Simulation summary

According to r2SCAN+U, CdVO$_{3}$ [#63] (remark: the magnetic order is undecided) has a max. atomic moment of 0.73 Bohr magnetons, a μ_0M_s of 0.14 T and a ferromagnetic stabilization energy relative to the lowest competing magnetic order of 0.0 meV per magnetic atom. In experiments on CdVO3 (Pnma), the net moment is 0.2 μB/atom (roughly, at 2 K, by SQUID magnetometry, on a polycrystal).
According to r²SCAN, TaMnCo$_{4}$ [#156] has a max. atomic moment of 3.41 Bohr magnetons, a μ_0M_s of 1.47 T, a magnitude of the spin polarization at the Fermi level of 27 % and a ferromagnetic stabilization energy relative to the lowest competing magnetic order of 36 meV per magnetic atom.
According to r2SCAN+U, TlCuVO$_{4}$ [#33] has a max. atomic moment of 0.70 Bohr magnetons, a μ_0M_s of 0.00 T and a ferromagnetic stabilization energy relative to the lowest competing magnetic order of -4 meV per magnetic atom.
At the r²SCAN level, Nb$_{4}$VBe$_{2}$Si [#140] (remark: the magnetic order is undecided) shows a max. atomic moment of 0.34 Bohr magnetons, a μ_0M_s of 0.05 T, a magnitude of the spin polarization at the Fermi level of 28 % and a ferromagnetic stabilization energy relative to the lowest competing magnetic order of 1.6 meV per magnetic atom.
At the r2SCAN+U level, TbCu3FeTi3O12 [R-3, No. 148] (remark: 4f moments left out) shows a max. atomic moment of 3.99 Bohr magnetons, a μ_0M_s of 0.11 T and a ferromagnetic stabilization energy relative to the lowest competing magnetic order of -23 meV per magnetic atom.
At the r²SCAN level, A15 Ti$_{3}$Au shows a max. atomic moment of 0.28 Bohr magnetons, a μ_0M_s of 0.00 T, a magnitude of the spin polarization at the Fermi level of 0.00 % and a ferromagnetic stabilization energy relative to the lowest competing magnetic order of -4 meV per magnetic atom.
At the r²SCAN level, RbLiN$_{2}$ [#47] shows a max. atomic moment of 0.15 Bohr magnetons, a μ_0M_s of 0.00 T, a magnitude of the spin polarization at the Fermi level of 0.00 % and a ferromagnetic stabilization energy relative to the lowest competing magnetic order of -18 meV per magnetic atom.
At the r²SCAN level, Fe$_{2}$NiH [#107] shows a max. atomic moment of 2.78 Bohr magnetons, a μ_0M_s of 1.95 T, a magnitude of the spin polarization at the Fermi level of 47 % and a ferromagnetic stabilization energy relative to the lowest competing magnetic order of 53 meV per magnetic atom.
At the r2SCAN+U level, MgMo2O5 [Cmcm] shows a max. atomic moment of 1.01 Bohr magnetons, a μ_0M_s of 0.00 T and a ferromagnetic stabilization energy relative to the lowest competing magnetic order of -34 meV per magnetic atom.
At the r2SCAN+U level, delta-Mn$_{2}$GeO$_{4}$ shows a max. atomic moment of 4.19 Bohr magnetons, a μ_0M_s of 0.00 T and a ferromagnetic stabilization energy relative to the lowest competing magnetic order of -75 meV per magnetic atom.
At the r²SCAN level, CuRu$_{2}$O$_{4}$ [#227] shows a max. atomic moment of 0.89 Bohr magnetons, a μ_0M_s of 0.46 T, a magnitude of the spin polarization at the Fermi level of 100 % and a ferromagnetic stabilization energy relative to the lowest competing magnetic order of 26 meV per magnetic atom.
According to r2SCAN+rVV10, γ-MnS [P63mc] has a max. atomic moment of 4.11 Bohr magnetons, a μ_0M_s of 0.00 T and a ferromagnetic stabilization energy relative to the lowest competing magnetic order of -188 meV per magnetic atom. Measurements on it find an ordered moment of 5 μB (wurtzite, for Mn).
At the r²SCAN level, CoTiN$_{2}$ [#12] (remark: the magnetic order is undecided) shows a max. atomic moment of 0.98 Bohr magnetons, a μ_0M_s of 0.00 T and a magnitude of the spin polarization at the Fermi level of 0.00 %.
According to r2SCAN+U, SrFe$_{2}$O$_{4}$ [#62] has a max. atomic moment of 4.00 Bohr magnetons, a μ_0M_s of 0.00 T and a ferromagnetic stabilization energy relative to the lowest competing magnetic order of -82 meV per magnetic atom.
At the r²SCAN level, Ga2Al3O8 [C2/m] shows a max. atomic moment of 0.17 Bohr magnetons, a μ_0M_s of 0.09 T, a magnitude of the spin polarization at the Fermi level of 100 % and a ferromagnetic stabilization energy relative to the lowest competing magnetic order of 6 meV per magnetic atom.
At the r²SCAN level, Mn$_{5}$FeBi$_{3}$Sb$_{3}$ [#146] shows a max. atomic moment of 3.99 Bohr magnetons, a μ_0M_s of 0.95 T, a magnitude of the spin polarization at the Fermi level of 6 % and a ferromagnetic stabilization energy relative to the lowest competing magnetic order of 52 meV per magnetic atom.
According to r2SCAN+U, LiYVWO$_{6}$ [#86] has a max. atomic moment of 1.48 Bohr magnetons, a μ_0M_s of 0.00 T and a ferromagnetic stabilization energy relative to the lowest competing magnetic order of -9 meV per magnetic atom.
According to r2SCAN+U, Cu$_{2}$PdO$_{4}$ [#88] (remark: the magnetic order is undecided) has a max. atomic moment of 0.14 Bohr magnetons, a μ_0M_s of 0.04 T and a magnitude of the spin polarization at the Fermi level of 79 %.
At the r²SCAN level, Mg$_{2}$CoH$_{6}$ [#186] (remark: the magnetic order is undecided) shows a max. atomic moment of 0.13 Bohr magnetons, a μ_0M_s of 0.03 T, a magnitude of the spin polarization at the Fermi level of 20 % and a ferromagnetic stabilization energy relative to the lowest competing magnetic order of 0.0 meV per magnetic atom.
According to r2SCAN+U, PbMnO3 [P63/mmc] has a max. atomic moment of 2.54 Bohr magnetons, a μ_0M_s of 0.00 T and a ferromagnetic stabilization energy relative to the lowest competing magnetic order of -53 meV per magnetic atom.
According to r²SCAN, VN [#194] has a max. atomic moment of 0.90 Bohr magnetons, a μ_0M_s of 0.00 T, a magnitude of the spin polarization at the Fermi level of 0.00 % and a ferromagnetic stabilization energy relative to the lowest competing magnetic order of -44 meV per magnetic atom.
At the r²SCAN level, Na$_{2}$NiHfO$_{4}$ [#10] shows a max. atomic moment of 1.64 Bohr magnetons, a μ_0M_s of 0.00 T and a ferromagnetic stabilization energy relative to the lowest competing magnetic order of -4 meV per magnetic atom.
At the r²SCAN level, TiNi6Be2Ga3 [P4mm] (remark: the magnetic order is undecided) shows a max. atomic moment of 0.35 Bohr magnetons, a μ_0M_s of 0.18 T, a magnitude of the spin polarization at the Fermi level of 10 % and a ferromagnetic stabilization energy relative to the lowest competing magnetic order of 1 meV per magnetic atom.
At the r²SCAN level, CuNi$_{6}$O$_{12}$ [#2] shows a max. atomic moment of 0.74 Bohr magnetons and a μ_0M_s of 0.00 T.